GGA-PBEsol gives EuAuSb (P6₃/mmc, no. 194) a speed of sound for longitudinal waves of 3.10 km s⁻¹, a transverse sound velocity of 1.70 km s⁻¹ and a Debye temperature θD of 190 K.
rev-vdW-DF2 gives thenardite-type cadmium orthosilicate a bulk modulus of 120 GPa. In experiments on Cd2SiO4 (Fddd), the bulk modulus is 119.2 GPa (single crystal, 298 K, single-crystal X-ray diffraction in a diamond-anvil cell to 9.51 GPa).
PBE0 predicts that gadolinium hexaboride (Pm3̄m, no. 221) has an elastic constant C33 of 491 GPa, an elastic constant C44 of 54.8 GPa and an elastic constant C66 of 54.8 GPa. Experimentally, it has a C44 of 42 GPa (single crystal, 200 K, ultrasonic).
vdW-DF2 gives magnesite (magnesium carbonate) (R3̄c, no. 167) an elastic constant C33 of 146 GPa, an elastic constant C44 of 51.1 GPa and an elastic constant C66 of 86.7 GPa. In experiments on MgCO3 (R-3c), the C33 is 156 GPa (magnesite), the C44 is 54.8 GPa (magnesite, 298 K) and the C66 is 93 GPa (Brillouin scattering).
BLYP gives L21 Ni₂NbSn a speed of sound for longitudinal waves of 4.55 km s⁻¹, a transverse sound velocity of 1.67 km s⁻¹ and a Debye temperature θD of 212 K. As measured, Ni2NbSn (Fm-3m) has a Debye temperature of 206 K (Heusler).
BEEF-vdW predicts that H-phase Ti₂CS has a mean atomic volume of 12.5 Å3/atom. When it is measured, the volume is 12.49 Å³/atom (diffraction).
optB88-vdW predicts that NiAs-type PtPb has a unit-cell parameter a of 4.387 angstrom and a c lattice constant of 5.567 angstrom. In experiments on it, a = 4.258, c = 5.467 Å (anti-NiAs type, 298 K).
HSE predicts that B2 cobalt aluminide has an elastic constant C33 of 251 GPa, an elastic constant C44 of 145 GPa and an elastic constant C66 of 145 GPa.
r²SCAN+D3 predicts that scandium trifluoride (Pm3̄m, no. 221) has an elastic constant C33 of 262 GPa, an elastic constant C44 of 18.7 GPa and an elastic constant C66 of 18.7 GPa.
BEEF-vdW gives mercuric potassium cyanide (Fd3̄m, no. 227) an elastic constant C33 of 20.6 GPa, an elastic constant C44 of 2.0 GPa and an elastic constant C66 of 2.0 GPa.
HSE gives chalcopyrite cadmium tin phosphide (I4̄2d, no. 122) (remark: of the electrons alone, at long wavelengths) a RI of 3.12 and a refractive index anisotropy (Δn) of 0.0392. Experiment gives it a refractive index of 3.1 (chalcopyrite, at 1600 nm).
r²SCAN gives Tl₃TaS₄ (I4̄3m, no. 217) a unit-cell parameter a of 7.747 angstrom. When it is measured, a = 7.67 Å (diffraction).